MnPt7Ge2 (I4/mmm) / r²SCAN / volume: 16 Å³/atom
ScAuSi (P-6m2) / r²SCAN / volume: 18 Å³/atom; vs measured: volume = 17.42 Å³/atom (diffraction)